Calculated properties

formula; symmetry; system; theory; remark; result; experiment
CuAl2-type Ta₂Ni; I4/mcm; +2% biaxial strain in the (100) plane, other dimensions held; SevenNet-l3i5 (machine-learned potential); -; "strain energy per atom 16.28 meV/atom; average in-plane stress (tensile positive) 7.903 GPa"; -
Li₂ZnF₄; I4/mmm; -; PET-MAD-S 1.6 (machine-learned potential); -; average volume per atom 11.8 Å^3/atom; -
RbKMgH₄; I4mm; -; PBEsol+D4; -; "lowest ω_opt(Γ) (< 0 if imaginary) 96.69 cm^-1; ε_∞ (isotropic average) 3.381; static refractive index n(0) averaged over directions 1.839; optical birefringence (extraordinary minus ordinary) -0.038"; -
α-TiCr₂; -; -0.5% uniaxial strain along [111]; DFT (PBEsol); without LO-TO splitting; highest optical phonon frequency at Γ 426 cm^-1; -
In4AsPBi2; I-4; -; r2SCAN meta-GGA; without LO-TO splitting; highest optical phonon frequency at Γ 293 cm^-1; -
HfSeTe; P3m1; at 4.5 GPa; r2SCAN+rVV10; -; ΔV/V_0 -10.28 %; -
NiAs-type AlAs; P6₃/mmc; +2.4% biaxial strain in the (0001) plane; SCAN; -; "density of states within about 0.2 eV of the Fermi energy 0.129 states/eV per atom; strain energy per atom 11.39 meV/atom; average in-plane stress (tensile positive) 4.375 GPa"; -
Ra₂YMoO₆; Fm3̄m; -; r2SCAN meta-GGA; without LO-TO splitting; highest optical phonon frequency at Γ 750 cm^-1; -
Cu₂CoCrO₄; C2/m; +2.4% biaxial strain in the (001) plane; DFT (PBEsol); -; "maximum phonon frequency at Γ (simulation cell) 716.5 cm^-1; largest atomic spin magnetic moment 2.418 μB; strain energy per atom 8.403 meV/atom; average in-plane stress (tensile positive) 5.431 GPa"; -
W₂AlC; P6₃/mmc; -; HSE06 hybrid DFT; without LO-TO splitting; highest optical phonon frequency at Γ 710 cm^-1; -
Mg₆S₅; C2/m; -; HISS; -; theoretical E_g (direct) 2.122 eV; -
Cu₄SnGeS₆; Cm; -; r2SCAN meta-GGA; -; lowest ω_opt(Γ) (< 0 if imaginary) 60.65 cm^-1; -
YAg; Pm3̄m; -; PET-OMAD-S (machine-learned potential); -; average volume per atom 23.0 Å^3/atom; volume 23.70 Å³/atom (diffraction)
MgSnBr₆; R3̄; -3% biaxial strain in the (0001) plane; evGW@r2SCAN; -; theoretical E_g (direct) 3.523 eV; -
Pb₄GeSn₃; Cm; -; r2SCAN meta-GGA; -; "theoretical density 7.074 g/cc; ⟨d_NN⟩ 2.808 Å; a-axis lattice constant 9.426 Å; unit cell dimension b 9.438 Å; c-axis lattice parameter 6.636 Å; cell angle beta (conventional cell) 90.30 degrees"; -
SrPb₃O₄; I4mm; -; DFT (PBEsol); doubtful: it relaxed to a cell whose proportions differ from the given one's by over 8%; average volume per atom 19.7 Å^3/atom; -
Li₃TaS₄; P4̄3m; -; PET-MAD-S 1.6 (machine-learned potential); -; lowest ω_opt(Γ) (< 0 if imaginary) 73.75 cm^-1; -
rock-salt BP; -; -; DFT (PBEsol); -; ΔH_f 0.54 eV/atom; BP (cubic, F-43m): formation enthalpy -29 kcal/mol (295 K, from violet phosphorus)
wurtzite ZnS; P63mc; +4.5% shear strain between [0001] and [11-20]; r2SCAN meta-GGA; -; "strain energy per atom 3.652 meV/atom; shear stress τ 1.349 GPa"; -
Al₄PAsSb₂; Pmm2; -; PET-OMat-S (machine-learned potential); -; K_0 60 GPa; -
LuNa₂GaS₄; I4̄; -; r2SCAN meta-GGA; -; lowest ω_opt(Γ) (< 0 if imaginary) 87.31 cm^-1; -
Cs₂PuBr₅Cl; Cm; -; TM; -; largest atomic spin magnetic moment 4.289 μB; -
BaRh2Sb; R-3m; -; SG4; -; "density of states within about 0.2 eV of the Fermi energy 0.422 states/eV per atom; mean carrier speed at the Fermi energy 4.223 10⁵ m/s"; -
alpha-Ti; -; +1.8% shear strain between [0001] and [11-20]; GFN1-xTB (tight binding); -; "strain energy per atom 0.855 meV/atom; shear stress τ 0.838 GPa"; -
Cs₂KRbAu₄Se₄; Imm2; +1% uniaxial strain along [100]; DFT (PBEsol); without LO-TO splitting; highest optical phonon frequency at Γ 235 cm^-1; -
In₂AlGaN₃P; Cm; -; PET-MAD-S 1.6 (machine-learned potential); -; average volume per atom 15.2 Å^3/atom; -
La₂Si₂O₇; C2/m; -; r2SCAN+D3(BJ)-ATM; -; ΔH_f -3.45 eV/atom; -
NiWS4; P2/c; -; HSEsol; doubtful: a missing or small moment may come from starting with too little spin, or none; theoretical E_g 0.00 eV; -
Hf₂WN₃; Immm; -; DFT (PBEsol); without LO-TO splitting; highest optical phonon frequency at Γ 560 cm^-1; -
Rb₂TiCl₄Br₂; I4/mmm; -; RS-DDH; -; theoretical E_g (direct) 4.166 eV; -
Ba₂TaSnO₆; P4/mmm; -; TASK; -; density of states within about 0.2 eV of the Fermi energy 0.091 states/eV per atom; -
Ti₂ZrMo₂; R3̄m; -; MS0; doubtful: it includes the strain energy of another functional's geometry; ΔH_f -0.06 eV/atom; -